DFT results

With AK13, we obtain for Ag2Al2Se3Te [C2] (-2% (001) biaxial strain) a calculated electronic band gap of 2.6 eV.
Calculations on B2NP [Pmn21] with TASK yield a calculated electronic band gap of 0.6 eV.
With HSE, we obtain for Al3P2As [I-4m2] a calculated electronic band gap of 2.2 eV.
With LDA (VWN), we obtain for GaS [R-3m] (+3.38% shear deformation between [1-100] and [0001]) a calculated electronic band gap of 1.3 eV. In the lab, GaS (3-layer polytype, R-3m) shows a band gap of 2.55 eV (film, room-temperature photoluminescence).
With DD-r2SCANH, we obtain for TlHF2 [R-3m] (-1% uniaxial deformation along [0001]) a calculated electronic band gap of 6.8 eV.
With SOGGA11-X, we obtain for InGaAl2N4 [P-42m] a calculated electronic band gap of 5.1 eV.
With DFT-LDA, we obtain for Mg2LaYNi4Ga4 [C2/m] a calculated electronic band gap of 0.0 eV.
With DFT-LDA, we obtain for PbBi2S4 [R-3m] a calculated electronic band gap of 0.4 eV.
With r²SCAN, we obtain for GaAl2P3 [Imm2] (-2% uniaxial strain along [100]) a calculated electronic band gap of 1.7 eV.
With WC, we obtain for ordered Mg0.4Zn0.6O [I-4m2] (at 6 GPa) a calculated electronic band gap of 1.4 eV. Experimentally, Mg0.4Zn0.6O (alloy, wurtzite, P63mc) has an optical gap of 4.35 eV (film, 298 K, approximate, excitonic absorption edge, barrier layers, optical transmittance).
With N12-SX, we obtain for Sc2HfRu2 [P-3m1] a calculated electronic band gap of 0.0 eV.
Calculations on In4AlAs2Sb3 [Cm] with GAM yield a calculated electronic band gap of 0.0 eV.
Calculations on Al2Si2TeS [P2/m] with HSE yield a calculated electronic band gap of 1.6 eV.
With HSE, we obtain for HfTiVN3 [P3m1] (+0.8% (0001) biaxial strain) a calculated electronic band gap of 0.0 eV.
With PBEsol+DMFT, we obtain for AgNi3Al4 [Cmmm] a calculated electronic band gap of 0.0 eV.
Calculations on ordered ZnSe0.125Te0.875 [P-4m2] with GW (G0W0 from r2SCAN) yield a calculated electronic band gap of 2.2 eV.